Computed values

Formula; Symmetry; Case; Method; Remark; Calculated band gap [eV]; experimental value
RhTaTi2; Ama2, no. 40; -; HSE; -; 0.00; -
OsRbCsO4; C2, no. 5; -; B1WC; -; 2.42; -
brownmillerite Al2Ca2O5; -; at 4 GPa; GGA-PBEsol; -; 3.70; -
Al5Cu3IrRu; Cm, no. 8; -; HSE; -; 0.00; -
SbAuF6; R-3, no. 148; on the lattice of RuAuF6; r²SCAN; -; 0.70; -
CuNa4Br5; R3m, no. 160; -; HSE12; -; 3.45; -
LaF2I; R-3m; +3% biaxial strain in the (0001) plane; HSE06+D3; -; 5.00; -
Ga4Fe3Mn; P4/mmm, no. 123; on the lattice of MnFe3Al4; HSE; -; 0.00; -
Cr2Co3; I4/mmm; at 5 GPa; GGA-PBEsol; -; 0.00; -
C4H12Si; Pnma, no. 62; at 2 GPa; HSE06+D3; -; 7.65; -
Cu2MgSiS4; Pmn2_1, no. 31; -0.5% biaxial strain in the (001) plane; HSE; -; 3.13; unstrained Cu2MgSiS4 (orthorhombic, Pmn21): band gap 3.2 eV
TaS2; R-3m, no. 166; -3% uniaxial strain along [11-20]; HSE06+D3(BJ); -; 0.00; -
HgIn4P4Te; R3m; -; LDA; -; 0.00; -
ScGe2InTe5; P3m1, no. 156; on the lattice of ScGe2BiTe5; r2SCAN+rVV10; -; 0.17; -
Ga2TeSe; Ima2, no. 46; +1.5% biaxial strain in the (001) plane; GW (G0W0@HSE06); -; 0.72; GaTe0.5Se0.5 (alloy, monoclinic, C2/m): band gap 1.8 eV (nanostructure, photoluminescence)
Sn4PdPt; P4/mmm, no. 123; -; r²SCAN; -; 0.00; -
PtCo4Fe; F-43m, no. 216; on the lattice of NbCo4Pt; HSE; -; 0.00; -
NaAlSiO4; C2; -; r2SCANh; -; 5.67; -
Al2InAs3; Imm2, no. 44; +1% uniaxial strain along [001]; HSE06@PBE; -; 1.76; -
ScTiIr2; P4/mmm; -; HSE; -; 0.00; -
Sr3BaO3; Imm2, no. 44; -0.5% biaxial strain in the (001) plane; r²SCAN; -; 0.49; -
NbIrCoAl; P42/mmc; -; SCAN; -; 0.00; -
Sc2Ge2O7; C2/m, no. 12; at 9 GPa; HSE; -; 6.68; -
RuI3; P-31m; -; HSE; doubtful; 0.50; -
NiAs-type MgTe; P63/mmc; -; HSEsol; -; 1.45; MgTe (zincblende, F-43m): band gap 3.4 eV (direct, low temperature)
C4H5N3O5; P-1; -; LDA; -; 2.59; -
HgGeSe; P3m1; -; rSCAN; -; 0.00; -
Hg2Sn2Se3Te; Amm2; -; HISS+SOC; -; 0.00; -
Pt3Re; P6_3/mmc, no. 194; -; optB88-vdW; -; 0.00; -
Au3AsSeS2; Cm; -; r²SCAN; -; 0.47; -
V5S8; C2/m; +1.5% biaxial strain in the (100) plane, other dimensions held; r²SCAN; -; 0.17; -
MnHgH6; C2/m, no. 12; -; HSE; -; 0.00; -